[PBEsol] V3P in Pm-3n: resistivity ρ at 300 K = 48 micro-ohm cm
[PBEsol] Ca2AuAl7 in P4mm: resistivity ρ at 300 K = 15 micro-ohm cm
[PBEsol] rock salt LaO, +3% biaxial strain parallel to (001): resistivity ρ at 300 K = 19 micro-ohm cm; vs experiment: unstrained LaO (NaCl type, Fm-3m): resistivity 270 μΩ cm (300 K)
[PBEsol] Ti2VMoC4 in P2/m: resistivity ρ at 300 K = 29 micro-ohm cm
[r2SCAN] TaNbMo3 in I4mm: resistivity ρ at 300 K = 6 micro-ohm cm
[r2SCAN] MgScCu2 in P63/mmc: resistivity ρ at 300 K = 21 micro-ohm cm
[PBEsol] YCuSi in P4/nmm: resistivity ρ at 300 K = 34 micro-ohm cm
[PBEsol] BaCaZnMg in F-43m (remark: doubtful): resistivity ρ at 300 K = 61 micro-ohm cm
[PBEsol] PtNiAl2 in Cm: resistivity ρ at 300 K = 12 micro-ohm cm
[r2SCAN] rock salt TiC in Fm-3m: resistivity ρ at 300 K = 12 micro-ohm cm; vs experiment: resistivity 68 μΩ cm (cubic (A1))
[r2SCAN] CrB-type CaSi in Cmcm: resistivity ρ at 300 K = 37 micro-ohm cm; vs experiment: resistivity 282 μΩ cm (polycrystal, 273 K)
[PBEsol] Ba2Al4Si3As in P-4m2: resistivity ρ at 300 K = 25 micro-ohm cm
[r2SCAN] Zr4Mo in C2/m, on the lattice of Ta4Mo: resistivity ρ at 300 K = 55 micro-ohm cm
[PBEsol] Ta3Nb3Pt2 in R32 (remark: doubtful): resistivity ρ at 300 K = 319 micro-ohm cm
[r2SCAN] Hf2CN in Pmma, on the lattice of Nb2CN: resistivity ρ at 300 K = 20 micro-ohm cm
[r2SCAN] SrPtSb in P63/mmc (remark: doubtful): resistivity ρ at 300 K = 48 micro-ohm cm
[PBEsol] Y3C in R-3c, keeping the Y3O lattice (remark: doubtful): resistivity ρ at 300 K = 150 micro-ohm cm
[r2SCAN] HfNiGa in I4mm: resistivity ρ at 300 K = 53 micro-ohm cm
[PBEsol] TiMoP2 in P-3m1: resistivity ρ at 300 K = 30 micro-ohm cm
[PBEsol] MgZnSi in P-62m: resistivity ρ at 300 K = 13 micro-ohm cm
[r2SCAN] Sc2ZnIn in Fm-3m, keeping the Sc2ZnAl lattice: resistivity ρ at 300 K = 25 micro-ohm cm
[r2SCAN] Pt, +3% uniaxial strain parallel to [111] (remark: doubtful): resistivity ρ at 300 K = 12 micro-ohm cm; vs experiment: unstrained Pt (fcc, Fm-3m): resistivity 9.8 μΩ cm (273 K)
[PBEsol] PdAuSn in I4mm: resistivity ρ at 300 K = 14 micro-ohm cm
[PBEsol] Ni6InSn in P-6m2: resistivity ρ at 300 K = 17 micro-ohm cm